First-principles data

compound, symmetry, case, theory, remark, volume [Å³/atom], lab value
VSCl, C2/m, -0.8% [010] uniaxial strain, rev-vdW-DF2, -, 18.1, -
HfNbF6, P4/mmm, "P4/mmm site ordering, fraction of unlike pairs = 67%", DFT (PBEsol), -, 17.5, -
Pb3HgS4, Pmm2, -, DFT (PBEsol), -, 24.8, -
ZnSe, R-3m, -, rev-vdW-DF2, -, 25.2, ZnSe (F-43m): volume 22.76 Å³/atom (diffraction)
FeCo2Al3, P4/mmm, -, EAM (force field), -, 13.1, -
TiZrS2Se2, C2/m, -, BEEF-vdW, -, 24.5, -
C6H2B2Cl2Te4, P-1, pressure: 2 GPa, r2SCAN+D3(BJ), -, 18.4, -
C4H4AlI3N2, P-1, -, r2SCAN+D3(BJ), -, 19.5, -
TiB, Pnma, -, DFT (PBEsol), -, 10.4, volume 10.67 Å³/atom (diffraction)
K3RbCdP2, R3m, -, rSCAN, -, 37.4, -
Cr4Zn2CAs, P-3m1, -, hybrid DFT (HSE06), doubtful: the cell isn't fully relaxed, 14.3, -
AgGa3As2Te2, P-4m2, -, DFT (r2SCAN), -, 26.5, -